Calculated properties

GaAgMgTe3 (space group Cm, monoclinic) by HSE06 -> theoretical minimum direct band gap 1.055 eV
Al2ZnW (space group I-4m2, tetragonal), under biaxial strain of +2% in the (001) plane by r2SCAN -> lowest optical-branch frequency at the BZ center (negative for an imaginary mode) 137.2 cm⁻¹
InCuMgTe2S (space group Cm, monoclinic) by HISS -> me* 0.17 m_e
Co2SbAsSe2 (space group P21, monoclinic), lattice parameters set to Co2SbAsS2 values by TASK -> theoretical bandgap 0.8 eV
SrBa3Ra2Se6 (space group Cm, monoclinic) by PBEsol (remark: doubtful: it relaxed to a cell whose proportions differ from the given one's by over 8%) -> me* 0.40 m_e
Sn4NiIr (space group R-3m, rhombohedral) by HSE12s -> bulk modulus K 113 GPa
AgTlTe (space group Cmcm) by rMS-RPBEl -> theoretical bandgap 0.3 eV
Lu3YB4 (space group Cm, monoclinic) by PBEsol -> mean density of states in a window of roughly ±0.4 eV centred on EF 0.599 states/eV per atom, modulus of rigidity (Hill average) 59.35 GPa, aggregate Young's modulus Y (VRH) 141.8 GPa, highest Γ-point phonon frequency of the simulation cell 958.8 cm⁻¹, E_mix (ref. YB and LuB, both Cmcm) 4.351 meV atom⁻¹, Poisson's ratio νH in the Hill approximation 0.195
AlY3N4 (space group R3m, rhombohedral) by r2SCAN -> lowest optical-branch frequency at the BZ center (negative for an imaginary mode) 50.08 cm⁻¹, mean electronic dielectric constant ε∞ 6.000, n_avg (long-wavelength limit, mean over directions) 2.450, birefringence Δn (ne − no) -0.134
RhLaSi (space group P4/nmm, tetragonal) by PBEsol+DMFT -> largest persistent d-electron local moment in the paramagnet 0.000 μB, max. d-shell μ_inst 1.204 μB, mass enhancement factor 1.024
Hg2SnGeAs4 (space group I-42m) by LDA -> heat of formation 0.1 eV atom⁻¹
ZnHg2Be3S6 (space group P3m1, trigonal) by r²SCAN+SOC -> theoretical bandgap 0.7 eV
SnHgPb2Se4 (space group R-3m, rhombohedral) by TASK -> theoretical minimum direct band gap 0.881 eV
TaLiNa2S4 (space group P-42m, tetragonal), uniaxial [100] strain of +2% by HSE06 -> c-axis length 6.105 Å, density ρ 2.028 g/cm³, avg. NN distance rNN 2.453 Å, shortest Li nearest-neighbour distance 2.507 Å, distance from lithium to the furthest atom in its first coordination sphere 2.507 Å, average strain perpendicular to the loading direction -0.132 %
LuNaP2O6 (space group R3, rhombohedral) by r²SCAN+D3(BJ)-ATM -> heat of formation -2.5 eV atom⁻¹
In3N2 (space group R-3m, rhombohedral) by rVV10 -> heat of formation 0.3 eV atom⁻¹
VNbC2 (space group P-6m2) by r2SCAN -> lowest optical-branch frequency at the BZ center (negative for an imaginary mode) 280.2 cm⁻¹, 300 K lattice-scattering resistivity in the basal plane 41.18 μΩ-cm, phonon contribution to the c-axis resistivity at room temperature 14.84 μΩ-cm, electron-phonon coupling strength λ 1.439, electronic mean free path at room temperature 3.950 nm
Cr2Sr3O6 (space group I4/mmm, tetragonal) by r²SCAN+rVV10 -> heat of formation -2.8 eV atom⁻¹
Ta3NaAg2O9 (space group P-3m1, trigonal) by r²SCAN-L -> theoretical minimum direct band gap 2.476 eV
OsThH6 (space group R-3m, rhombohedral), at 4 GPa by HSE06 (remark: without LO-TO splitting) -> ω_max(Γ) 2151 cm⁻¹
AlIrMo3Nb3 (space group R3, rhombohedral) by PBEsol -> bulk modulus K 234 GPa
MgGeTe2 (space group R-3m, rhombohedral) by PBEsol (remark: without LO-TO splitting) -> ω_max(Γ) 211 cm⁻¹
WSi (space group P4/nmm, tetragonal) by PET-OMAD-S (machine-learned potential) (remark: without LO-TO splitting) -> ω_max(Γ) 373 cm⁻¹
ordered Cd0.25Zn0.75Te (space group P-4m2, tetragonal), under biaxial strain of -0.8% in the (001) plane by PBEsol (remark: doubtful) -> mean electronic dielectric constant ε∞ 9.090, n_avg (long-wavelength limit, mean over directions) 3.015
IrKS2 (space group R3m, rhombohedral), uniaxial [0001] strain of +1.5% by GW (G₀W₀@HSE06) -> theoretical minimum direct band gap 2.582 eV
Cu3HfSeS3 (space group R3m, rhombohedral) by HSE06 -> volume 23 A^3/atom
ordered Cd0.5Zn0.5Te (space group Pmm2, orthorhombic), under biaxial strain of +1% in the (001) plane by r2SCAN -> lowest optical-branch frequency at the BZ center (negative for an imaginary mode) 28.67 cm⁻¹
HfCu2P2 (space group P-3m1, trigonal) by HSE12s -> mean density of states in a window of roughly ±0.2 eV centred on EF 0.073 states/eV per atom
AlBN2 (space group R3m, rhombohedral), at 1.5 GPa by PBEsol (remark: doubtful) -> κL along the c axis at room temperature 42.75 W/(m K)
Ag3As11 (space group Cm, monoclinic), under biaxial strain of +2% in the (001) plane by MACE-MPA-0 (machine-learned potential) -> volume 26 A^3/atom
chalcopyrite TlAgSe2 (space group I-42d, tetragonal) by PBEsol -> volume 28 A^3/atom [measured: TlAgSe2 (P-31m): volume 28.01 Å³/atom (diffraction)]
LaInSe2 (space group Pmn21) by AM05 -> harmonic mean of the directional hole effective masses 0.269 m_e